Simulation summary

Crystal & Space group & System & Method & Remark & Result & experiment \\
\hline
Hg2Cd4TeSSe4 & Cm & - & optB88-vdW & doubtful: it includes the strain energy of another functional's geometry & formation energy -0.48 eV per atom & - \\
La5Ag & P4/mmm & ε_biax = +3% in the (110) plane, all other strains zero & r²SCAN+rVV10 & - & density of states within about 0.2 eV of the Fermi level 1.488 states/eV per atom; energy relative to the unstrained cell 11.18 meV/atom; mean in-plane stress, positive in tension 1.608 GPa & - \\
ordered AlP0.25As0.75 & P-4m2 & (001) biaxial strain, ε = +3% & DFT (PBEsol) & - & lowest optical phonon at the zone centre (negative if imaginary) 83.98 cm⁻¹; mean lattice thermal conductivity at 300 K 41.99 W/(m K); lattice thermal conductivity across the c axis at 300 K 47.09 W/(m K); lattice thermal conductivity along the c axis at 300 K 31.79 W/(m K); mean lattice thermal conductivity at 300 K with a single isotope of each element 41.99 W/(m K) & - \\
ordered Sc0.75Al0.25N & C2/m & - & DFT (r2SCAN) & - & lowest optical phonon at the zone centre (negative if imaginary) 192.9 cm⁻¹; mean lattice thermal conductivity at 300 K 13.65 W/(m K); mean lattice thermal conductivity at 300 K with a single isotope of each element 13.65 W/(m K) & - \\
Ti2PtPd & Cmmm & - & PET-MAD-S 1.6 (machine-learned potential) & - & volume 15.3 Å³ per atom & - \\
ordered BeMgS0.5Te1.5 & Pmm2 & - & MS-PBEl & - & volume 25.6 Å³ per atom & - \\
vacancy-ordered double perovskite rubidium hexabromotitanate(IV) & - & - & r²SCAN+D3(BJ) & - & static dielectric constant 8.0 & - \\
BeS & P-3m1 & - & AFQMC & - & cohesive energy 4.418 eV/atom & BeS (F-43m): cohesive energy = 824 kJ/mol, or 4.27 eV per atom (heats of formation) \\
zinc selenide & - & - & DFT (r2SCAN) & - & volume 22.7 Å³ per atom & volume = 22.76 Å³/atom (diffraction) \\
InScO2 & R-3m & - & DFT (PBEsol) & - & volume 15.2 Å³ per atom & - \\
La2TiNbGe2 & P-4m2 & +2% biaxial strain in the (001) plane & PBEsol+DMFT & - & largest lasting moment of a d shell in the paramagnet 0.264 μB; largest instantaneous moment of a d shell 1.771 μB; mass enhancement of the quasiparticles 1.103 & - \\
Na2LaYTe4 & P2/m & - & DFT (r2SCAN) & - & volume 33.4 Å³ per atom & - \\
Ag2CuSn & Amm2 & - & DFT (PBEsol) & - & lowest optical phonon at the zone centre (negative if imaginary) -34.36 cm⁻¹ & - \\
wolframite InTaO4 & P2/c & - & HSE06+BSE & - & binding energy of the lowest direct exciton 0.541 eV; energy of the lowest bright exciton 5.055 eV; refractive index at 589 nm with excitons 2.229 & - \\
YAg2 & I4/mmm & - & MS2 & - & density of states within about 0.2 eV of the Fermi level 0.392 states/eV per atom; mean Fermi velocity 5.848 10⁵ m/s & - \\
niobium disilicide & Cmcm & - & DFT (r2SCAN) & - & volume 15.0 Å³ per atom & NbSi2 (P6222): volume = 14.60 Å³/atom (diffraction) \\
SrCu4As2 & R-3m & - & DFT (r2SCAN) & without LO-TO splitting & highest zone-center phonon 202 cm⁻¹ & - \\
PdNi3Ge2 & P4mm & - & hybrid DFT (HSE06) & - & computed band gap 0.00 eV & - \\
Sr2As2O2Te3 & C2/m & - & MACE-MPA-0 (machine-learned potential) & - & volume 26.4 Å³ per atom & - \\
InBN2 & I-42d & - & MS1 & - & electron effective mass 0.31 electron masses & - \\
CsAlSe3 & Cc & - & DFT (r2SCAN) & - & formation energy -1.10 eV per atom & - \\
ordered Hf0.5Zr0.5Al2 & F-43m & - & DFT (PBEsol) & doubtful & electron-phonon coupling constant λ 0.082; electrons' mean free path at 300 K 25.82 nm & - \\
MnPd8 & I4/mmm & - & hybrid DFT (HSE06) & - & computed band gap 0.00 eV & - \\
V6MoRh & Cmmm & - & PET-MAD-S 1.6 (machine-learned potential) & - & bulk modulus 176 GPa & - \\